Simulation summary

[r²SCAN+rVV10] NaAc₅Se₈ (sodium actinium selenide) (space group I-4): average volume per atom = 29 Å³/atom
[r²SCANh] Ga₂₆BiAs₂₇ (gallium bismuth arsenide) (space group F-43m): average volume per atom = 23 Å³/atom
[r²SCAN+rVV10] ZrN (zirconium nitride) (space group P6₃/mmc), spin-restricted: average volume per atom = 12 Å³/atom [measured: ZrN (Fm-3m): volume = 11.99 Å³/atom (diffraction)]
[r²SCAN+U] LiVO₃ (lithium vanadium oxide) (space group P2₁/c): average volume per atom = 12 Å³/atom
[r2SCAN] La₃Pd₄H₁₂ (lanthanum palladium hydride) (space group Im-3m): average volume per atom = 11 Å³/atom
[r²SCAN+rVV10] ZnAl₂O₄ spinel: average volume per atom = 9 Å³/atom [measured: volume = 9.44 Å³/atom (diffraction)]
[r2SCAN] La2Pd4Zn3 (space group Cmce): average volume per atom = 19 Å³/atom
[r2SCAN] Nb₄Co₃NiSn₄H (space group Cm), spin-restricted: average volume per atom = 16 Å³/atom